{"compound": "kesterite-type Cu2ZnSiTe4", "method": "r2SCAN+rVV10", "volume [Å3/atom]": 26}
{"compound": "FeTiN2", "space_group": "P4/mmm", "method": "r2SCAN", "volume [Å3/atom]": 9}
{"compound": "Hf3CBi", "space_group": "Cmcm", "method": "r2SCAN", "volume [Å3/atom]": 19}
{"compound": "MoRe16OsAs42", "space_group": "Cm", "method": "rev-vdW-DF2", "volume [Å3/atom]": 17}
{"compound": "Sr2C3", "space_group": "C2/m", "method": "r2SCAN", "volume [Å3/atom]": 17}
{"compound": "Cu7Ge2", "space_group": "P2_1/m", "method": "r2SCAN", "volume [Å3/atom]": 12}
{"compound": "Cu14Hg6In14BPS34", "space_group": "P1", "method": "r2SCANh", "volume [Å3/atom]": 22}
{"compound": "Ti5Ru6Sb3", "space_group": "R3m", "method": "r2SCAN", "volume [Å3/atom]": 17}
{"compound": "Sr4ZnPbN2", "space_group": "Cmmm", "method": "r2SCAN+rVV10", "volume [Å3/atom]": 25}
{"compound": "V10S21", "space_group": "P-1", "method": "r2SCAN+rVV10", "volume [Å3/atom]": 19}
{"compound": "CdHfN2", "space_group": "R-3m", "method": "r2SCAN+rVV10", "volume [Å3/atom]": 13}
{"compound": "PdPtSi2", "space_group": "Pmn21", "method": "r2SCAN", "volume [Å3/atom]": 15}
{"compound": "CsRbGd2O4", "space_group": "P-6m2", "method": "r2SCAN", "volume [Å3/atom]": 18}
{"compound": "phosphorus(III) oxide (P4O6)", "space_group": "P2_1/m", "method": "r2SCAN+rVV10", "volume [Å3/atom]": 15, "experimental value": "volume 16.60 Å³/atom (diffraction)"}
{"compound": "ZnAl2SiAs4", "space_group": "Pmn21", "method": "HSE06", "volume [Å3/atom]": 22}
{"compound": "PdGe11O24", "space_group": "P1", "method": "r2SCANh", "volume [Å3/atom]": 9}
{"compound": "CoIr2", "space_group": "P-3m1", "method": "r2SCAN", "volume [Å3/atom]": 13}
{"compound": "Zn2PtO4", "space_group": "Imma", "method": "r2SCAN", "volume [Å3/atom]": 11}
{"compound": "ordered CoGa0.5Al0.5", "space_group": "Fm-3m", "method": "r2SCAN+rVV10", "volume [Å3/atom]": 11}
{"compound": "CsTi6SnBi3", "space_group": "C2/m", "method": "r2SCAN+rVV10", "volume [Å3/atom]": 24}
{"compound": "ordered Ba0.25Sr0.75O", "space_group": "Pm-3m", "method": "r2SCAN", "volume [Å3/atom]": 18}
{"compound": "Cd2Sb2AsI", "space_group": "C2/c", "method": "r2SCAN+rVV10", "volume [Å3/atom]": 31}
{"compound": "monoclinic digallium trisulfide", "space_group": "Cc", "method": "r2SCAN", "volume [Å3/atom]": 22, "experimental value": "volume 21.34 Å³/atom (294 K, diffraction)"}
{"compound": "niobium digermanide (NbGe2)", "space_group": "Pnma", "method": "r2SCAN", "volume [Å3/atom]": 17}
{"compound": "In3N", "space_group": "Imm2", "method": "r2SCAN", "volume [Å3/atom]": 22}
{"compound": "UNF3", "space_group": "P212121", "system": "no spin", "method": "r2SCAN+rVV10", "volume [Å3/atom]": 13}
{"compound": "NiGe2O6", "space_group": "P4_2/mnm", "method": "r2SCAN+rVV10", "volume [Å3/atom]": 9}
{"compound": "Hf2HSe", "space_group": "P4/nmm", "method": "r2SCAN+rVV10", "volume [Å3/atom]": 17}
{"compound": "AlMo6S8", "space_group": "P1", "method": "PBEsol", "volume [Å3/atom]": 18}
{"compound": "LaY3ON3", "space_group": "R3m", "method": "r2SCAN+rVV10", "volume [Å3/atom]": 15}
{"compound": "Sc2Si2Te3Se3", "space_group": "P1", "method": "r2SCAN", "volume [Å3/atom]": 29}
{"compound": "NaNi2ScO6", "space_group": "C2/m", "method": "r2SCAN+U+rVV10", "volume [Å3/atom]": 12}